Computed values

rev-vdW-DF2 gives ZrTiS4 [P-3m1] (under biaxial strain of -2.25% in the (0001) plane) an average volume per atom of 20.0 Å^3/atom. r²SCAN predicts that Ta3Pd2 [I4/mmm] has an average volume per atom of 16.7 Å^3/atom. SCAN+rVV10 predicts that Ba2YTaO6 [I4/m] has an average volume per atom of 14.9 Å^3/atom. Measurements on unstrained InAs (F-43m) find a volume of 27.79 Å³/atom (diffraction). BEEF-vdW predicts that WZ InAs (under biaxial strain of -3% in the (0001) plane) has an average volume per atom of 28.9 Å^3/atom. PBEsol gives InSe [I4/mcm] an average volume per atom of 26.4 Å^3/atom. AM05 predicts that SrLu2S2H4 [I4/mmm] (under uniaxial strain of +1% in the [100] direction) has an average volume per atom of 14.2 Å^3/atom. PET-MAD-S 1.6 (machine-learned potential) predicts that Mo2Ge [I4/mmm] has an average volume per atom of 15.2 Å^3/atom. r²SCAN gives Cu2IrZn [P4/mmm] an average volume per atom of 12.6 Å^3/atom. In experiments on unstrained Mg2PN3 (Cmc21), the volume is 10.87 Å³/atom (diffraction). r²SCAN gives wurtzite-derived Mg2PN3 (under uniaxial strain of -0.5% in the [001] direction) an average volume per atom of 10.8 Å^3/atom. In the lab, TiIr (P4/mmm) shows a volume of 14.74 Å³/atom (diffraction). r²SCAN predicts that TiIr [P4/mmm] has an average volume per atom of 14.9 Å^3/atom. r²SCAN gives Fr4Au4Se3S [Imm2] (at 4.5 gigapascals) an average volume per atom of 31.4 Å^3/atom. r²SCAN predicts that NaAg3ZrSe4 [P-43m] has an average volume per atom of 28.0 Å^3/atom. PBEsol gives WV [Fd-3m] an average volume per atom of 14.3 Å^3/atom. PBEsol predicts that RbNaAu4P2 [I-4] has an average volume per atom of 29.3 Å^3/atom. GFN1-xTB (tight binding) predicts that Ag8Al [I4/mmm] has an average volume per atom of 18.5 Å^3/atom. HSE06 predicts that Ba2CuNiO4 [C2/m] (under biaxial strain of -3% in the (001) plane) has an average volume per atom of 15.3 Å^3/atom. PBEsol gives LiO8 [C2] (-2.4% biaxial strain in the (001) plane) an average volume per atom of 9.8 Å^3/atom. PBEsol gives AgIn3P2Te2 [P-4m2] an average volume per atom of 29.0 Å^3/atom. PET-MAD-S 1.6 (machine-learned potential) gives LaCuP [I41md] an average volume per atom of 20.0 Å^3/atom. In the lab, CuAlS2 (I-42d) shows a volume of 18.38 Å³/atom (diffraction). WC predicts that chalcopyrite CuAlS2 [I-42d] has an average volume per atom of 18.2 Å^3/atom. AM05 predicts that TaMo2N [Cmmm] has an average volume per atom of 13.5 Å^3/atom. r2SCAN+SOC predicts that Cu2InGaTe4 [I-4] (at 8 gigapascals) has an average volume per atom of 25.6 Å^3/atom. PBEsol predicts that Li2ScGaTe4 [I-4] has an average volume per atom of 31.1 Å^3/atom. MACE-MPA-0 (machine-learned potential) predicts that Al5N2P2As [R3m] has an average volume per atom of 16.8 Å^3/atom.